Crystal  Space group  System  Functional  Remark  Result  measured
rhombohedral lanthanum iron oxide  -  (0001)-layered antiferromagnetic order  DFT-LDA  doubtful: it includes the strain energy of another functional's geometry  energy relative to the ferromagnetically initialized state 299.0 meV per Fe atom  -
VGeSi  F222  -  DFT (PBEsol)  -  average volume per atom 13 Å3/atom  -
Fe6Co5Ni  Cmmm  -1% biaxial strain in the (100) plane  DFT (PBE)  -  unit cell dimension a 5.756 Å; b lattice parameter 16.79 Å; cell length c 2.835 Å; volumetric mass density 8.345 g cm⁻³; mean nearest-neighbor separation 2.452 Å; shortest Ni nearest-neighbour distance 2.470 Å  -
ZrTiSn2S8  P2/m  -  PBE+D3(BJ)  -  E_form -1.0 eV atom⁻¹  -
calcium zinc tin oxide (CaZnSn₂O₆)  R3  -  SevenNet-l3i5 (machine-learned potential)  -  elastic stiffness constant C44 29.41 GPa; Poisson's ratio (Voigt–Reuss–Hill average) 0.325; polycrystalline longitudinal sound velocity 5.450 km/s; shear sound speed (polycrystalline) 2.773 km/s; θD from the mean sound velocity 394.2 K  -
hexagonal tungstia  P6/mmm  -  HSE06@PBE  -  calculated Eg^dir 2.934 eV  WO3 (P21/c): smallest direct gap 3.5 eV (direct optical gap, photoelectrochemical)
bismuth manganese iron oxide (Bi₂MnFeO₆)  R3  ε_biax = +1.5% in the (0001) plane  DFT (PBEsol)  -  electronic DOS in a window of about ±0.2 eV centered on the Fermi energy 0.405 states/eV per atom; spin polarisation in the vicinity of the Fermi level -94.79 %; largest local spin magnetic moment μ_spin 3.479 μB; strain energy per atom 3.702 meV per atom; avg. in-plane stress (+ = tension) 3.714 GPa  -
GeSi₃C₃Sn  P3m1  -  r2SCAN+rVV10  -  average volume per atom 14 Å3/atom  -
WMo2ReS8  P-6m2  +3% uniaxial strain along [11-20], other dimensions held  GFN1-xTB (tight binding)  -  calculated energy band gap 0.0 eV  -
anti-CdCl2-type dicesium oxide  -  external pressure of 6 GPa  HSE06@PBE  -  calculated Eg^dir 3.944 eV  Cs2O (R-3m) at ambient pressure: smallest direct gap 2.2 eV (powder, 4.2 K, optical absorption)
indium gallium bismuth fluoride (In₂Ga₂Bi₃F₃)  R3  -  HSE06 hybrid DFT  -  calculated energy band gap 0.0 eV  -
GeSb₂S₄  -  atomically thin sheet  rev-vdW-DF2  doubtful  electron affinity 6.3 eV  -
gamma-trisilicon tetranitride  Fd-3m  -  revPBE+D3(BJ)  doubtful: it includes the strain energy of another functional's geometry  ΔE (vs. P63/m phase) 30.82 meV per atom  -
A-lanthanum sesquioxide  -  ε_biax = +2.25% in the (0001) plane  DFT (PBEsol)  -  average volume per atom 16 Å3/atom  unstrained La2O3 (Ia-3): volume 18.62 Å³/atom (diffraction)
magnesium lead oxide (MgPb₃O₄)  I4mm  -  DFT-LDA  -  direction-averaged hole mass mh (harmonic mean) 2.071 m_e  -
Si₂CGe  R3m  uniaxial strain ∥ [0001]: +3%  GFN1-xTB (tight binding)  -  total density of states (TDOS) at EF 0.156 states/eV per atom; avg. Fermi velocity vF 4.142 10⁵ m/s; strain energy per atom 9.925 meV per atom; applied uniaxial stress (σ > 0 for tension) 6.289 GPa  -